GeSnO₂ (P4mm, #99) / r2SCAN (remark: doubtful: it includes the strain energy of another functional's geometry) / formation energy per atom -1.2 eV/atom
RbAgF₃ (Pm3̄m, #221), started as Cmmm / PBE / average volume per atom 18 Å^3/atom; vs measured: RbAgF3 (I4/mcm): volume = 16.94 Å³/atom (diffraction)
spinel trisilicon tetranitride / PBE (remark: without LO-TO splitting) / top zone-centre optical mode 936 1/cm; vs measured: Si3N4 (P63/m): highest zone-centre phonon = 1047 cm⁻¹ (Raman)
CoNiAl₂ (P4/mmm, #123) / PBEsol (remark: doubtful: it includes the strain energy of another functional's geometry) / formation energy per atom -0.6 eV/atom
Mo₂CoS₄ (C2/m, #12) / PBE / density of states within about 0.2 eV of the Fermi energy 0.516 states/eV per atom
Cu3Au3Sn2 (P-6m2), +1.6% biaxial strain in the (10-10) plane / PBEsol / average volume per atom 17 Å^3/atom
SnCdTe₂ (C2/m, #12), on the lattice of SnGeTe2 / optB86b-vdW / density of states within about 0.2 eV of the Fermi energy 0.279 states/eV per atom / average vF 6.592 10⁵ m/s
Sn₂Ge₂SSe₃ (Pm, #6), at 4.5 GPa / B3LYP / calculated Eg 1.2 eV
HfGe3O8 (Pmmm) / PBEsol (remark: doubtful: it includes the strain energy of another functional's geometry) / formation energy per atom -2.1 eV/atom
TiNbCo₄ (F4̄3m, #216) / r2SCAN / density of states within about 0.2 eV of the Fermi energy 1.429 states/eV per atom
Ba2SbI (P3m1) / B3PW91 / calculated Eg (direct) 2.623 eV
La₂YAl₃O₉ (P3̄m1, #164) / vdW-DF-C09 / calculated Eg 3.1 eV
Ni3In2PBr (R3m), -1% biaxial strain in the (0001) plane / PET-OMat-S (machine-learned potential) / total energy per atom referenced to zero strain 1.337 meV per atom / ⟨σ∥⟩ (tension positive) -1.305 GPa
Li₃NbS₄ (P4̄3m, #215), on the lattice of Li3CrS4 / PBEsol / VRH shear modulus G 6.22 GPa / VRH Young's modulus 16.40 GPa / stiffness matrix element C11 38.74 GPa / stiffness matrix element C12 3.20 GPa / stiffness matrix element C44 2.51 GPa
dhcp aluminium (P6₃/mmc, #194) / EAM (force field) / stiffness matrix element C44 16.71 GPa
PtCoSi (F4̄3m, #216) / PBE / density of states within about 0.2 eV of the Fermi energy 0.533 states/eV per atom / average vF 5.417 10⁵ m/s